compound, symmetry, functional, remark, calculated bandgap [eV], measured
LuBiO₃, "Pnma, orthorhombic", HSE06, -, 3.97, -
CsCdP, "P4/nmm, tetragonal", HSE06, -, 1.06, -
Ac₄BiO₄Br, "Cm, monoclinic", r2SCANh, -, 2.08, -
SrHg2F6, Immm, r2SCAN+rVV10, -, 2.49, -
AgZnPS4, I-4, PBE, -, 1.94, AgZnPS4 (Pna21): optical gap = 2.76 eV (at an unstated temperature)
Mn₅Co₂PtAs₂, "P4₂/mmc, tetragonal", r2SCAN, -, 0.00, -
Cu₃AlS₃, "P3̄1m, trigonal", HSE06, -, 1.18, -
Mn₃In₂O₈, "C2, monoclinic", PBE, -, 0.16, -
W₅Si₂B, "I4/mcm, tetragonal", r2SCAN, -, 0.00, -
K₂CuN, "Pnma, orthorhombic", HSE06, -, 1.27, -
TiNbCl, "P3̄m1, trigonal", vdW-DF-cx, -, 0.00, -
KNaAu2S4, P4/mnc, HSE06, -, 1.84, -
CaN₂ (calcium pernitride), "Pa3̄, cubic", r2SCAN+rVV10, -, 1.27, -
CaNi(CN)₂, "P2₁/m, monoclinic", r2SCAN+rVV10, -, 0.50, -
DyAlO₃ (dysprosium orthoaluminate), "P6₃cm, hexagonal", r2SCAN+rVV10, 4f levels left out, 4.65, -
K₃SbO₄, "I4̄2m, tetragonal", PBE, -, 2.57, -
KCaBr₃ (potassium calcium bromide), "Pnma, orthorhombic", HSE06, -, 5.98, -
CsNa₂AuO₂, "Pnnm, orthorhombic", HSE06, -, 3.18, -
SrPdIn, "Pnma, orthorhombic", r2SCAN+rVV10, -, 0.00, -
WSI, "F4̄3m, cubic", r2SCAN+rVV10, -, 1.39, -
EuCO₃ (europous carbonate), "R3m, rhombohedral", r2SCAN, -, 0.84, -
Cs₂KZn₃As₃, "P6̄m2, hexagonal", r2SCAN+rVV10, -, 0.77, -
K₃Bi₂O₂F₅, "P4/nmm, tetragonal", DD-r2SCANH with spin-orbit coupling, -, 5.97, -
BaAlBO4, P31c, r2SCAN, -, 5.04, -